Computed values

compound & symmetry & system & method & result & observed \\
\hline
RuHf & - & film, in (110) orientation,, ≈9 Å thick, Hf → Zr substitution at the outermost Hf sites & DFT (LDA) & electronic density of states near the Fermi level (within about 0.2 eV) 0.708 states/eV per atom & - \\
Zr2CN & R-3m & (11-20) surface, 4.9 Å film & MACE-MPA-0 (machine-learned potential) & surface formation energy 3.0 J/m2 & - \\
PdSeS & Pca21 & (010) surface, 11.4 Å film & DFT-PBEsol & mean nearest-neighbour (NN) spacing 2.277 Å; extent of the slab's atomic coordinates along the surface normal 9.456 Å; smallest interatomic separation 2.216 Å & - \\
wurtzite MgO & - & Ga incorporated on the Mg sublattice (Ga$_{\mathrm{Mg}}$), 1 out of 18 & DFT-PBE & substitution energy E$_{sub}$ 3.1 eV & - \\
In$_{2}$CS & R3m & - & DFT-PBEsol & formation energy 0.2 eV/atom & - \\
Sn$_{2}$RbKO$_{3}$ & R$\bar{3}$m & - & MACE-MPA-0 (machine-learned potential) & compression modulus 21 GPa & - \\
MnO & - & film, in (001) orientation,, ≈11 Å thick, Mn → Mg substitution at the outermost Mn sites & PW91 & work function φ 2.1 eV & - \\
CdHgSe2 & P3m1 & In substituting for Hg, 11.1% In & DFT-PBEsol & calculated E$_{LUMO}$ − E$_{HOMO}$ 0.000 eV & - \\
zinc-blende AlSb & - & (110)-oriented surface, film 6.6 angstroms in thickness & DFT-r2SCAN & CBM depth below vacuum 4.9 eV & electron affinity = 3.65 eV (single crystal, (110) face, photoelectric threshold minus gap) \\
Cd$_{3}$ZnMg$_{2}$SSe$_{5}$ & P3m1 & - & PET-OMAD-S (machine-learned potential) & formation energy -0.8 eV/atom & - \\
rock-salt RbCl & Fm-3m & (001) surface, 6.7 Å film & DFT-r2SCAN & CBM depth below vacuum 0.8 eV & RbCl (Fm-3m): electron affinity = 0.5 eV (film, photoelectric yield with synchrotron radiation) \\
Cd$_{4}$SeTe$_{3}$ & Cm & (010)-oriented surface, film 9.2 angstroms in thickness & DFT-PBE & surface formation energy 0.2 J/m2 & - \\